Computed values

- willemite-II Si₃N₄, neutral vacancy on the silicon sublattice (V_Si), supercell of 28 atoms, under silicon-rich conditions: PBE+D3(BJ) (remark: doubtful: it includes the strain energy of another functional's geometry) formation energy 10.52 eV
- ZnSnO₃ [R3c, no. 161], gallium substitutional on zinc (Ga_Zn), on 1 of 8 sublattice sites: MACE-MPA-0 (machine-learned potential) substitution energy -0.75 eV
- Ta₂VSi₆(001) [C222, no. 21], 13.0 Å thick: DFT-PBE density of states within about 0.2 eV of the Fermi level 0.734 states/eV per atom
- HfSiO₄(010) [Cmmm, no. 65], 6.5 Å thick: HSE06@PBE ionization energy 8.63 eV
- beta-SiC, neutral vacancy on the silicon sublattice (V_Si), 54 atoms/cell: DFT-PBEsol mean outward shift of the defect site's first shell of neighbours 0.176 Å, largest shift of a host atom 0.176 Å
- Li₄Ag₂ZnGe [R3m, no. 160], silicon substitutional on germanium (Si_Ge), on 1 of 4 sublattice sites: PET-MAD-S 1.6 (machine-learned potential) substitution energy 0.25 eV
- AlGaCl₆ [C2, no. 5], 2D form, 1 monolayer: DFT (LDA) theoretical band gap 3.74 eV
- MnCoNi₂ [Pmmm, no. 47]: DFT-PBE (remark: doubtful) net magnetic moment 1.54 μB/atom
- TiSiC₂ [R3m, no. 160], neutral vacancy on the titanium sublattice (V_Ti), 28 atoms/cell: DFT-PBE largest spin moment on one atom 0.352 μB
- Sn₂Si₃ [C2/m, no. 12]: DFT-r2SCAN lattice constant a 21.39 Å, lattice constant b 4.165 Å, lattice constant c 5.905 Å, β of the conventional cell 105.7 °
- TaAs [I4₁md, no. 109], antimony substitutional on arsenic (Sb_As), on 1 of 18 sublattice sites: optB88-vdW (remark: doubtful: it includes the strain energy of another functional's geometry) substitution energy 1.83 eV
- SnMgTiTe4, neutral Sn-on-Mg antisite in a sheet, 28-atom cell: WC density of states within about 0.4 eV of the Fermi level 0.544 states/eV per atom, spin polarisation near the Fermi level 39.26 %, net spin moment of the cell 1.956 μB, largest spin moment on one atom 0.529 μB
- KSbO3 [R-3]: DFT-PBEsol density 4.483 g/cm³, mean distance to the nearest neighbour 2.125 Å, lattice constant a 5.419 Å, lattice constant c 18.25 Å, mean distance from K to its 6 nearest neighbours 2.728 Å; vs experiment: a = 5.361, c = 18.211 Å (diffraction)
- HgIn(112̄0) [R3̄m, no. 166], 7.4 Å thick: PET-OMat-S (machine-learned potential) surface energy 0.29 J/m2
- Al2B2N3P [Cm], (010) surface, 4.0 Å film: DFT-PBEsol ionization energy 5.05 eV
- Hg₂P₃Cl(001) [C2/c, no. 15], 11.2 Å thick: DFT-PBE ionization energy 5.10 eV